Experimentally, TiAl3 (I4/mmm) has a bulk modulus of 97 GPa (ultrasonic pulse echo). According to PBEsol, Reuss's bound at 300 K, L12 TiAl3 (Pm-3m) has a Reuss lower bound on the bulk modulus at T = 300 K from GGA-PBEsol of 107 GPa.
According to PBEsol, Reuss's bound at 300 K, full-Heusler AlNbFe2 (Fm-3m) has a Reuss lower bound on the bulk modulus at T = 300 K from GGA-PBEsol of 222 GPa.
At the PBEsol, Reuss's bound at 300 K level, RuCeC2 (Cmcm) shows a Reuss lower bound on the bulk modulus at T = 300 K from GGA-PBEsol of 174 GPa.
According to PBEsol, Reuss's bound at 300 K, Heusler AlHfPd2 has a Reuss lower bound on the bulk modulus at T = 300 K from GGA-PBEsol of 164 GPa.